Computed values

Task: estimate the SevenNet-0 (machine-learned potential) result for CoCuAl (F4̄3m, No. 216).
Answer: lowest optical-branch frequency at the BZ center (negative for an imaginary mode) 197.2 1/cm

Task: estimate the PBEsol+D3(BJ) result for InTe (C2/m, No. 12).
Answer: enthalpy of formation -0.25 eV atom⁻¹
Experiment gives InTe (I4/mcm) a formation enthalpy of -17.2 kcal/mol (298 K).

Q: What does HSE06@PBE give for Sn₅ZnO₆ (P4mm, No. 99)?
A: The computed min. direct gap is 2.079 eV.

Task: estimate the r²SCAN+D3(BJ) result for 1T-TiSe₂.
Answer: DOS near E_F (about ±0.2 eV) 0.226 states/eV per atom and mean magnitude of the group velocity on the Fermi surface 3.226 10⁵ m/s

Task: estimate the DFT (r2SCAN) result for Ti3CN2 (Immm) (+2.4% biaxial strain in the (010) plane).
Answer: DOS near E_F (about ±0.2 eV) 0.361 states/eV per atom, strain energy per atom 20.48 meV atom⁻¹ and average in-plane stress (tensile positive) 13.48 GPa

Q: What does HSE06@PBE give for ordered Sn₀.₂Si₀.₈C (P3m1, No. 156)?
A: The computed min. direct gap is 3.174 eV.

Task: estimate the DFT (PBEsol) result for Sc₂TaNbO₈ (P2, No. 3).
Answer: V/N 11.5 Å3/atom

Task: estimate the DFT (PBEsol) result for akimotoite (MgSiO₃) ([0001] axis strained uniaxially by +1%).
Answer: lowest optical-branch frequency at the BZ center (negative for an imaginary mode) 272.3 1/cm

Q: What does DFT (r2SCAN) give for CsSnBrI₂ perovskite (P4/mmm, No. 123) (+1.5% equibiaxial strain in (001), other strain components zero) (remark: doubtful)?
A: The strain energy per atom is 2.783 meV atom⁻¹.

Task: estimate the DFT (PBE) result for half-Heusler HfNiSn (-4.5% strain along the [111] axis, no transverse cell relaxation).
Answer: strain energy per atom 29.91 meV atom⁻¹ and uniaxial tensile stress (negative in compression) -11.53 GPa

Task: estimate the PET-MAD-S 1.6 (machine-learned potential) result for BiSbTe₃ (C2, No. 5) (remark: doubtful: it relaxed to a cell whose proportions differ from the given one's by over 8%).
Answer: enthalpy of formation -0.11 eV atom⁻¹

Task: estimate the PBE+D3(BJ) result for brucite MgH₂O₂ ([0001]–[11̄00] shear strain: +2.25%) (remark: without LO-TO splitting).
Answer: highest optical phonon frequency at Γ 3749 1/cm
In experiments on unstrained MgH2O2 (brucite, P-3m1), the highest zone-centre phonon is 3698 cm⁻¹ (A2u O-H stretching mode, IR-active).

Task: estimate the PBE+D3(BJ) result for SnHfSSe₃ (P3m1, No. 156).
Answer: V/N 24.4 Å3/atom

Task: estimate the DFT (PBE) result for NdMn₉Si₂ (I4₁/amd, No. 141).
Answer: V/N 12.9 Å3/atom

Q: What does DFT (PBE) give for ScBi2FeO6 (R3) (+2% biaxial strain in the (0001) plane)?
A: The maximum site-projected spin moment is 3.921 μ_B, the hole eff. mass (directional harmonic avg.) is 3.379 m_0, the strain energy per atom is 8.864 meV atom⁻¹ and the average in-plane stress (tensile positive) is 5.081 GPa.

Q: What does DFT (PBEsol) give for Ta3Nb2N5 (Amm2) (-0.5% biaxial strain in the (001) plane)?
A: The DOS near E_F (about ±0.2 eV) is 0.066 states/eV per atom, the strain energy per atom is 1.353 meV atom⁻¹ and the average in-plane stress (tensile positive) is -4.045 GPa.

Task: estimate the DFT (PBE) result for CoNi₇Si₄ (P3̄m1, No. 164) (at a pressure of 20 GPa).
Answer: V/N 10.1 Å3/atom

Task: estimate the SevenNet-0+D3(BJ) (machine-learned potential) result for cubic KNbO₃.
Answer: V/N 13.1 Å3/atom
In the lab, KNbO3 (P4mm) shows a volume of 12.98 Å³/atom (diffraction).

Q: What does DFT (r2SCAN) give for α-CsSnI3 (Pm-3m) (-1% uniaxial strain along [001])?
A: The computed min. direct gap is 0.443 eV.

Q: What does DFT (PBE) give for FeB-type TiSi (Pnma) (at 4 GPa)?
A: The computed E_gap is 0.00 eV.
In experiments on TiSi (Pnma) at ambient pressure, the band gap is 0 eV (metallic, no gap).

Q: What does DFT (PBEsol) give for HfTa₃NbC₅ (I4mm, No. 107) (ε_biax = +0.75% in the (100) plane)?
A: The computed E_gap is 0.00 eV.

Task: estimate the DFT (r2SCAN) result for a two-dimensional structure of HgCl₂.
Answer: EA 5.11 eV

Task: estimate the DFT (r2SCAN) result for Sr₂PdO₃ (Immm, No. 71).
Answer: V/N 15.1 Å3/atom
Measurements on Sr2PdO3 (Immm) find a volume of 15.05 Å³/atom (diffraction).

Q: What does optB88-vdW give for ordered In₀.₅Al₀.₅N (Cm, No. 8) (remark: doubtful: it includes the strain energy of another functional's geometry)?
A: The enthalpy of formation is -0.82 eV atom⁻¹.